Formula, Space group, System, Functional, Result, observed
K3P, P63/mmc, "(0001) surface, 5.1 Å film", DFT-PBE, mean distance to the nearest neighbour 3.422 Å; distance between the film's outermost nuclei 3.533 Å; shortest distance between two atoms 3.312 Å, -
IrSi₂, "Fm3̄m, cubic", "neutral N interstitial, 48 atoms/cell", DFT-r2SCAN, density of states within about 0.4 eV of the Fermi level 0.318 states/eV per atom, -
zinc-blende ZnO, -, -, DFT-PBEsol, volume 12 Å³ per atom, "ZnO (P63mc): volume 11.90 Å³/atom (293 K, diffraction)"
V₅B₂Si, "Fmmm, orthorhombic", "Nb substitutional on vanadium (3-fold site), on 1 of 20 sublattice sites", DFT-PBE, density of states within about 0.4 eV of the Fermi level 0.459 states/eV per atom, -